When CaY6Au (P-6m2) is calculated with r²SCAN, the V/N is 30.3 Å^3/atom.

We ran MACE-MPA-0 (machine-learned potential) on HgZn2Te3 (P63mc) and found that its isotropic shear modulus μ (Hill approximation) is 17.81 GPa, its Hill Young's modulus E_H is 46.83 GPa, its elastic stiffness coefficient c11 is 66.76 GPa, its elastic stiffness coefficient c12 is 34.04 GPa, its elastic stiffness coefficient c13 is 24.41 GPa and its elastic stiffness coefficient c33 is 79.57 GPa.

When WSe3 (P21/c) is calculated with PET-OMAD-S (machine-learned potential) (remark: without LO-TO splitting), the top zone-centre optical mode is 285 1/cm.

When AuCu3Ge4 (P2/m) (uniaxial strain ∥ [100]: +1.5%) is calculated with GGA-PBEsol, the maximum distance from Ge to its first-shell neighbors is 2.656 Å and the mean transverse strain ε_trans is -0.433 %.

We ran r²SCAN on Ge3Pb2C3 (P3m1) and found that its electronic density of states near the Fermi level (within about 0.2 eV) is 0.311 states/eV per atom.

We ran PET-MAD-S 1.6 (machine-learned potential) on Ta2NbWS8 (P-1) and found that its lowest zone-center optical phonon frequency (negative if imaginary) is -123.7 1/cm.

When PtPdSi2 (Pmc21) (+4.5% shear deformation between [010] and [100]) is calculated with SCAN, the electronic density of states near the Fermi level (within about 0.2 eV) is 0.251 states/eV per atom.

We ran PET-MAD-S 1.6 (machine-learned potential) on InAlSb2 (Cm) (-0.75% biaxial strain in the (010) plane) and found that its V/N is 31.8 Å^3/atom.

When ZrGeO4 (P4/mmm) (on the lattice of ZrNbO4) is calculated with r²SCAN, the theoretical bandgap is 0.00 eV.

We ran r²SCAN+D3(BJ) on AuAlTe2 (P3m1) ((0001) in-plane biaxial strain of -1.2%) and found that its electronic density of states near the Fermi level (within about 0.2 eV) is 0.234 states/eV per atom and its mean magnitude of the group velocity on the Fermi surface is 3.137 10⁵ m/s.

When Mo3Ti (Pm-3n) is calculated with GGA-PBE, the V/N is 16.0 Å^3/atom.

Experimentally, Ga2AlN3 (alloy, P63mc) has a band gap of 4.09 eV (film, photoluminescence peak). We ran HSE06@PBE on Ga2AlN3 (Cm) ((100) in-plane biaxial strain of +4.5%) and found that its theoretical min. direct gap is 3.087 eV.

We ran EAM (force field) on Al7Mo (Pm-3) and found that its bulk modulus B_0 is 83 GPa.

We ran r²SCAN+rVV10 on PtIr3GeSi3 (Pm) and found that its electronic density of states near the Fermi level (within about 0.2 eV) is 0.218 states/eV per atom.

In experiments on TlBiS2 (R-3m), the volume is 26.59 Å³/atom (295 K, diffraction). We ran GGA-PBE on TlBiS2 (thallium bismuth sulfide) (R-3m) and found that its V/N is 27.8 Å^3/atom.

We ran GGA-PBEsol on CoNiCu (Imm2) ((100) in-plane biaxial strain of +1.5%) and found that its magnetic moment per atom is 0.75 μB per atom.